Computed values

| compound | symmetry | case | theory | remark | result | expt. |
|---|---|---|---|---|---|---|
| CuAu-ordered Ga0.5Al0.5As | P-4m2, no. 115 | -3% uniaxial strain along [100] | DFT (LDA) | - | hole mass (harmonic mean over directions) 0.156 m_e; energy relative to the unstrained cell 7.531 meV/atom; uniaxial stress, positive in tension -3.682 GPa | - |
| PbGeO2 | - | sheet | DFT (r2SCAN) | - | electron affinity 2.1 eV | - |
| hexagonal tantalum heminitride | P-31m, no. 162 | - | DFT (PBE) | - | density of states within about 0.2 eV of the Fermi level 0.341 states/eV per atom | - |
| w-BN | P63mc | -1.5% uniaxial strain along [11-20] | DFT (PBEsol) | - | energy relative to the unstrained cell 3.938 meV/atom; uniaxial stress, positive in tension -14.52 GPa | - |
| NbTiSr2O6 | P4/mmm, no. 123 | -3% biaxial strain in the (001) plane | MACE-MPA-0 (machine-learned potential) | - | energy relative to the unstrained cell 29.65 meV/atom; mean in-plane stress, positive in tension -13.10 GPa | - |
| wurtzite GaN | P63mc | - | PET-OMAD-S (machine-learned potential) | - | elastic constant C44 87.40 GPa; Poisson's ratio (Hill average) 0.264; Vickers hardness (empirical estimate) 15.45 GPa; longitudinal speed of sound in a polycrystal 7.223 km/s; transverse speed of sound in a polycrystal 4.093 km/s; elastic Debye temperature 602.4 K | C44 = 105 GPa (298 K), Poisson's ratio = 0.23 (biaxial strain, survey of literature data, x-ray lattice strain), Vickers hardness = 15.1 GPa, longitudinal speed of sound = 7.8 km/s (from the single-crystal elastic constants), transverse speed of sound = 4.444 km/s (single crystal, average of measured single-crystal elastic constants), Debye temperature = 600 K (298 K) |
| ordered Ge0.5Si0.5O2 | Cmmm, no. 65 | - | DFT (PBE) | - | volume 9 Å³ per atom | - |
| ordered GaP0.75As0.25 | P-4m2, no. 115 | -2.4% biaxial strain in the (001) plane, other dimensions held | HSE06@PBE | - | calculated smallest direct gap 2.095 eV | - |
| Mo2W2NbTa | Amm2, no. 38 | +0.8% biaxial strain in the (100) plane | DFT (PBE) | - | density of states within about 0.2 eV of the Fermi level 0.483 states/eV per atom | - |
| BiAgPd2 | Fm-3m, no. 225 | - | PET-OMAD-S (machine-learned potential) | without LO-TO splitting | highest zone-center phonon 143 cm⁻¹ | - |
| 1T-titanium(IV) selenide | - | - | DFT (LDA) | - | volume 20 Å³ per atom | volume = 21.60 Å³/atom (diffraction) |
| BiSnMn6 | P-6m2, no. 187 | -3% biaxial strain in the (11-20) plane | DFT (r2SCAN) | - | magnetic moment 1.6 μB per atom | - |